DFT results

At the GGA-PBEsol level, a film, in (11-20) orientation, of AlGaN2 (t ≈ 8 Å, outermost Ga atoms replaced with In) shows an EA of 3.90 eV. According to SevenNet-0 (machine-learned potential), fluorite-type cobalt disilicide has a volume per atom of 12.9 Å³/atom. Measurements on it find a volume of 12.87 Å³/atom (diffraction). At the r²SCAN level, Pb substituting for Sc in AuScO2 (R-3m) (1 in 7) shows a highest spin magnetic moment among all atomic sites of 0.100 μ_B. At the SevenNet-l3i5 (machine-learned potential) level, GaIn4PAs4 (R3m, #160) shows a volume per atom of 27.8 Å³/atom. According to DFT-LDA, the (110) surface of Li3As (Fm-3m) (19.5 Å film) (remark: doubtful: it includes the strain energy of another functional's geometry) has an E_surf of 0.77 J/m2. According to HSE06@PBE, the (010) surface of GeSiN2O (Cc) (11.4 Å film) has an ionization potential of 7.52 eV. According to r²SCAN, rock salt rubidium hydride(110) (12.6 Å thick film) has a computed minimum direct band gap of 3.180 eV. As measured, bulk RbH (Fm-3m) has a band gap of 4.91 eV (powder, optical transmission). At the GGA-PBEsol level, magnesium metasilicate (C2/m, #12) shows a min. optical phonon freq. at Γ (imag. as negative) of 150.6 cm-1, a direction-averaged optical dielectric constant of 2.972 and a static refractive index n(0) averaged over directions of 1.724. Experiment gives MgSiO3 (Pbca) an electronic permittivity of 2.76 (along a, 60 K, polarised infrared reflectance). Experiment gives MgSiO3 (enstatite) a refractive index of 1.66 (at 589 nm, single listed value). According to DFT-LDA, a film, in (110) orientation, of PdMg (t ≈ 9 Å, outermost Mg atoms replaced with In) (remark: doubtful) has a D(E) averaged from about 0.2 eV below to about 0.2 eV above E_F of 0.455 states/eV per atom. At the HSE06@PBE level, the (100) surface of GeSiO4 (P-421m) (8.7 Å film) shows a computed minimum direct band gap of 4.743 eV. According to HSE06@PBE, Al2PSb(11-20) (P3m1, #156) (6.1 Å thick film) has a computed minimum direct band gap of 1.414 eV. At the MACE-MPA-0 (machine-learned potential) level, SnTiSe(11-20) (P3m1, #156) (5.0 Å thick film) shows an E_surf of 0.47 J/m2. According to GGA-PBEsol, Ge-site As (As_Ge) in SiGe (Imm2, #44) (-1% (001) epitaxial strain ({100} in tetragonal indexing), dopant fraction 1/16) has a substitution energy of 0.32 eV. According to GGA-PBEsol, B3 aluminum phosphide(110) (17.5 Å thick film) (remark: doubtful: it includes the strain energy of another functional's geometry) has an E_surf of 1.00 J/m2. At the GGA-PBE level, Zr-site Ta (Ta_Zr) in Zr2HfN3 (P-3m1, #164) (with 25% tantalum) shows a D(E) averaged from about 0.4 eV below to about 0.4 eV above E_F of 0.326 states/eV per atom. At the DFT-LDA level, ThPt2 (Fd-3m) shows a D(E) averaged from about 0.4 eV below to about 0.4 eV above E_F of 0.780 states/eV per atom.